Simulation summary

[the study of a defect (r2SCAN, against HSE06's band edges)] Mg3S4Zn (space group No. 215), H_{i}: defect formation energy at mid-gap under the most favorable growth conditions = 1.71 eV
[r²SCAN] Nb4CuC3Sb (space group P3m1): enthalpy of formation = -0.41 eV atom⁻¹
[BEEF-vdW] MAX-phase Hf2NSn, compare: mixture: BEEF-vdW formation energy = -0.923 eV atom⁻¹, Bayesian error estimate for the energy of formation (BEEF-vdW) = 0.154 eV atom⁻¹, spread in the energy relative to the mixture of competing phases = 22 meV atom⁻¹, ensemble probability of stability against decomposition into its competing phases = 4 %
[r²SCAN] CoSc2Si2 (space group No. 12): enthalpy of formation = -0.82 eV atom⁻¹
[r2SCAN+rVV10] boehmite (AlHO2) (space group No. 36): average volume per atom = 7.9 Å^3/atom [measured: volume = 8.16 Å³/atom (diffraction)]
[HSE06] Na6Ag4Mg5Si5O20 (space group Pc): calculated lowest direct bandgap = 3.46 eV
[r²SCAN] AlCaGeLaO6 (space group No. 7): average volume per atom = 10.7 Å^3/atom
[r²SCAN] GeMn2O6 (100) surface (space group No. 65), on: cation: cation-site H2O adsorption energy = -1.42 eV, cation-site NH3 adsorption energy = -1.88 eV, E_ads(H2O) − E_ads(NH3) on a metal or metalloid ion = 0.46 eV
[HSE06] NdO6SbSr2 (space group No. 14) (remark: 4f levels left out): calculated band gap = 5.55 eV
[r²SCAN] N2SiZn (110) surface (space group No. 29): E_surf = 2.13 J/m2
[PBEsol] Hf3Li2N4 (0001) surface (space group No. 166): workfunction = 2.62 eV
[HSE06] CuInSeS (space group I212121): average volume per atom = 23.1 Å^3/atom
[HSE06] Na3S2Se (space group No. 150): calculated lowest direct bandgap = 2.40 eV, calculated Eg (with SOC) = 1.32 eV
[r²SCAN] AlMoSi (110) surface (space group No. 5): E_surf = 2.13 J/m2
[r2SCAN+rVV10] MgInSnAs3 (space group Imm2), (105) surface (remark: may be polar): E_surf = 0.81 J/m2
[r²SCAN] HfInRhTc (space group No. 216): net magnetic moment μ = 0.00 Bohr magnetons per atom